Simulation summary

With HSE06, we obtain for lanthanum(III) fluoride (LaF3) in P63/mmc (+2% strain along the [0001] axis, no transverse cell relaxation) a theoretical smallest valence-to-conduction band gap at the same k-point of 9.592 eV and a median photon energy hν for optical transitions of 14.89 eV. In the lab, unstrained LaF3 (P-3c1) shows a band gap of 11.2 eV (at an unstated temperature).

Calculations on magnesium gallium selenide (MgGa2Se4) in P-42m with SCAN yield a theoretical smallest valence-to-conduction band gap at the same k-point of 1.692 eV. Measurements on MgGa2Se4 (defect chalcopyrite-like, tetragonal, I-4) find a band gap of 2.96 eV (powder, 300 K, UV-Vis-NIR diffuse reflectance).

With r2SCAN, we obtain for YSbSe3 in Cc (in the BiSbSe3 lattice) a theoretical smallest valence-to-conduction band gap at the same k-point of 1.004 eV.

Calculations on Mg2PbZnTe4 in Pm (in the Mg2HgZnTe4 lattice) with MN12-SX yield a theoretical smallest valence-to-conduction band gap at the same k-point of 1.882 eV.

With r²SCAN+rVV10, we obtain for CsK2Au3C6 in C2/m a theoretical smallest valence-to-conduction band gap at the same k-point of 2.347 eV.

Calculations on dipotassium trisulfide (K2S3) in Cmc21 (+2.4% strain applied along the [100] axis) with evGW0@r²SCAN yield a theoretical smallest valence-to-conduction band gap at the same k-point of 3.497 eV.

Calculations on Cd4GeSiO8 in P2/m (in the Cd4SnSiO8 lattice) with SOGGA11 yield a theoretical smallest valence-to-conduction band gap at the same k-point of 1.009 eV.

With HSE06, we obtain for NaLi2Rh3Se6 in R-3 (in the NaLi2Rh3S6 lattice) a theoretical smallest valence-to-conduction band gap at the same k-point of 1.482 eV.